{"compound": "BeCd4SeTe4", "space_group": "Imm2", "method": "PBEsol", "V/N [A^3/atom]": 30.2}
{"compound": "Cd2Hg2ZnSe5 (cadmium mercury zinc selenide)", "space_group": "Cm", "method": "PBEsol", "V/N [A^3/atom]": 27.1}
{"compound": "ilmenite-type MgSiO3", "method": "PET-OMAD-S (machine-learned potential)", "V/N [A^3/atom]": 8.8, "experimental value": "volume 8.75 Å³/atom (diffraction)"}
{"compound": "K2Pt3Se4", "space_group": "Fmmm", "method": "vdW-DF3-opt2", "remark": "doubtful: it relaxed to a cell whose proportions differ from the given one's by over 8%", "V/N [A^3/atom]": 25.2}
{"compound": "In4AsPSb2", "space_group": "I-4", "system": "uniaxial [001] strain of +1%", "method": "PBEsol", "V/N [A^3/atom]": 30.5}
{"compound": "Al3NP2", "space_group": "P3m1", "system": "at 20 GPa", "method": "PET-MAD-S 1.6+D3(BJ) (machine-learned potential)", "V/N [A^3/atom]": 14.4}
{"compound": "Be4ZnCdSe6 (beryllium zinc cadmium selenide)", "space_group": "P1", "method": "r2SCAN", "V/N [A^3/atom]": 19.7}
{"compound": "Hf2MoAl3 intermetallic", "space_group": "R-3m", "method": "AM05", "V/N [A^3/atom]": 17.2}
{"compound": "HfSi2GeO8", "space_group": "Cmmm", "method": "r2SCAN+rVV10", "V/N [A^3/atom]": 9.3}
{"compound": "Cd5ZnSe4Te2", "space_group": "P3m1", "method": "PBEsol", "V/N [A^3/atom]": 29.1}
{"compound": "Ba8SbP3", "space_group": "Amm2", "method": "r2SCAN+SOC", "V/N [A^3/atom]": 37.9}
{"compound": "Ca3CdF8", "space_group": "Pm-3m", "method": "PET-OMAD-S (machine-learned potential)", "V/N [A^3/atom]": 13.2}
{"compound": "PdAuIn intermetallic", "space_group": "Imma", "method": "OFR2", "V/N [A^3/atom]": 20.4}
{"compound": "HfZr2Ti3N6 (hafnium zirconium titanium nitride)", "space_group": "C2/m", "method": "r2SCAN+rVV10", "V/N [A^3/atom]": 10.7}
{"compound": "CsGaSe2", "space_group": "C2/c", "method": "LDA", "V/N [A^3/atom]": 31.0}
{"compound": "GaAl4BAs6", "space_group": "Cm", "method": "r2SCAN", "V/N [A^3/atom]": 21.3}